DFT results

DFT (r2SCAN) run on La12Fe6Sn in Im-3 finished: volume = 28.9 Å3/atom
DFT (r2SCAN) run on PtGe3 in P21/m, no spin finished: volume = 18.7 Å3/atom
DFT (r2SCAN) run on Rh2Sb in Fm-3m finished: volume = 18.0 Å3/atom; vs experimental value: Rh2Sb (Pnma): volume = 15.89 Å³/atom (diffraction)
r2SCAN+rVV10 run on GaCrMoTe4 in P-1 finished: volume = 26.1 Å3/atom
DFT (r2SCAN) run on AlTa3N6 in R3 finished: volume = 11.0 Å3/atom
r2SCAN+rVV10 run on Mn5PtAs2 in P4/nmm finished: volume = 15.4 Å3/atom
DFT (r2SCAN) run on ScRh3O6 in P21/c finished: volume = 10.8 Å3/atom
DFT (r2SCAN) run on HgBrF2 in P-3m1 finished: volume = 20.1 Å3/atom
DFT (r2SCAN) run on V4MnFe2 in I4/mmm finished: volume = 12.6 Å3/atom
DFT (r2SCAN) run on CoNi2Ge2 in C2/m finished: volume = 12.4 Å3/atom
DFT (r2SCAN) run on La3ZrN4 in R-3m finished: volume = 16.5 Å3/atom
r2SCAN+rVV10 run on BaWC2 in P1 finished: volume = 19.1 Å3/atom
HSE06+D3 run on CoSnF7 in P-1 finished: volume = 13.8 Å3/atom
rVV10 run on tetradymite-type Sb2Te2S finished: volume = 31.2 Å3/atom
DFT (r2SCAN) run on CoAgGe in I4/mmm finished: volume = 15.4 Å3/atom
hybrid DFT (HSE06) run on Fe2VO5 in Cc finished: volume = 10.2 Å3/atom
DFT (r2SCAN) run on PdHf2O5 in P-1 finished: volume = 11.9 Å3/atom
r2SCAN+rVV10 run on CuPdTe3 in R-3m, no spin finished: volume = 25.1 Å3/atom
DFT (r2SCAN) run on GaB in P-3, no spin finished: volume = 12.4 Å3/atom
r2SCAN+U run on AgNiFeSnO5 in Cmc21 finished: volume = 11.3 Å3/atom
DFT (r2SCAN) run on Nb5N4 in Cm finished: volume = 11.7 Å3/atom
r2SCAN+rVV10 run on Au2Sc2SnS4 in C2/m finished: volume = 20.8 Å3/atom
DFT (r2SCAN) run on MoCo3Ni3 in R3 finished: volume = 11.3 Å3/atom
r2SCAN+rVV10 run on NbRuWTe6 in P21 finished: volume = 26.8 Å3/atom